Calculated properties

zincblende CdS (F-43m) | PET-MAD-S 1.6 (machine-learned potential) | volume per atom: 25.4 A^3/atom [experiment: volume = 24.81 Å³/atom (diffraction)]